As measured, WO2 (P21/c) has a volume of 11.09 Å³/atom (diffraction). LDA predicts that rutile-type tungsten dioxide has a volume of 11 Å³/atom. Measurements on CaAl2Si2 (P-3m1) find a volume of 21.11 Å³/atom (diffraction). SCAN gives CaAl2Si2 in P-3m1 a volume of 21 Å³/atom. Experimentally, unstrained NiSi2 (Fm-3m) has a volume of 13.17 Å³/atom (diffraction). PBEsol predicts that NiSi2 in Fm-3m (+1.5% biaxial strain in the (111) plane) has a volume of 13 Å³/atom. GFN1-xTB (tight binding) predicts that Ga4InP3As2 in R3m, #160 has a volume of 23 Å³/atom. MACE-MPA-0 (machine-learned potential) gives SbGaAlP3 in Imm2, #44 a volume of 23 Å³/atom. PBEsol gives the palladium nickel germanide PdNiGe2 in Pmn2_1, #31 (+1% uniaxial strain parallel to [100]) a volume of 15 Å³/atom. r2SCAN predicts that NiCu2 in Immm has a volume of 11 Å³/atom. SevenNet-0 (machine-learned potential) gives the lanthanum yttrium aluminum oxide LaYAl2O6 in I-42m, #121 (-1.6% uniaxial strain parallel to [100]) a volume of 11 Å³/atom. LDA gives Sc3AlN4 in C2/m a volume of 10 Å³/atom. r2SCAN predicts that the yttrium indium aluminum nitride YIn2AlN4 in I4/mmm, #139 has a volume of 12 Å³/atom. PBEsol predicts that the strontium hafnium tin oxide Sr2HfSnO6 in P4/mmm, #123 has a volume of 14 Å³/atom. WC gives Pb2TiSnO6 in P4/mmm a volume of 13 Å³/atom. SevenNet-0 (machine-learned potential) predicts that Nb4CN2 in I4/mmm, #139 has a volume of 12 Å³/atom. EAM (force field) predicts that intermetallic WMo5 in P4/mmm, #123 (-2.4% uniaxial strain parallel to [001]) has a volume of 16 Å³/atom. When MgCu2 (Fd-3m) is measured, the volume is 14.42 Å³/atom (diffraction). PBE predicts that intermetallic MgCu2 in I4/mmm, #139 has a volume of 14 Å³/atom. PBE+U predicts that the barium osmium manganese oxide Ba3Os2MnO9 in P3m1, #156 has a volume of 14 Å³/atom. Experiment gives SiO2 (P6222) a volume of 13.23 Å³/atom (diffraction). BKS (force field) gives silica in P6_222, #180 a volume of 14 Å³/atom. LDA predicts that the zirconium titanium silicide ZrTi3Si4 in Pm, #6 has a volume of 15 Å³/atom. PBEsol gives W6RhPt in P4/mmm a volume of 15 Å³/atom. PBE predicts that intermetallic CeZr in R-3m, #166 (under biaxial strain of +1.5% in the (0001) plane) has a volume of 26 Å³/atom. PBE predicts that the neodymium aluminum silicide NdAlSi in I4_1md, #109 (under biaxial strain of +1.5% in the (001) plane) has a volume of 22 Å³/atom. PET-OMAD-S (machine-learned potential) predicts that the titanium tantalum niobium nitride Ti2TaNbN4 in P2/m, #10 has a volume of 10 Å³/atom. Experiment gives unstrained MgF2 (P42/mnm) a volume of 10.73 Å³/atom (diffraction). WC gives rutile magnesium fluoride (-1.5% uniaxial strain parallel to [100]) a volume of 11 Å³/atom. PET-OMat-S (machine-learned potential) gives Fe3PtNi8 in Pmmm (+1.5% biaxial strain in the (100) plane) a volume of 12 Å³/atom. PBEsol gives ZnHgSSe in P3m1, #156 a volume of 24 Å³/atom. As measured, unstrained La2O3 (Ia-3) has a volume of 18.62 Å³/atom (diffraction). PBEsol gives hexagonal La2O3 in P-3m1 (+1.6% biaxial strain in the (0001) plane) a volume of 16 Å³/atom. PET-MAD-S 1.6 (machine-learned potential) gives the platinum cobalt oxide PtCoO2 in R-3m, #166 (under biaxial strain of -2.25% in the (0001) plane) a volume of 10 Å³/atom. PET-OMAD-S (machine-learned potential) predicts that ScGa2B3N6 in P3m1, #156 has a volume of 9 Å³/atom. PET-OMAD-S (machine-learned potential) predicts that the tantalum niobium nitride TaNb3N4 in P3m1, #156 has a volume of 13 Å³/atom. PBE predicts that the lead hafnium titanium oxide Pb2HfTiO6 in P4mm, #99 has a volume of 14 Å³/atom. revPBE+D3 gives the strontium calcium oxide Sr2CaO3 in P-3m1, #164 (under biaxial strain of +1.2% in the (0001) plane) a volume of 16 Å³/atom. r2SCAN predicts that KCaLuH6 in P-6m2 has a volume of 12 Å³/atom.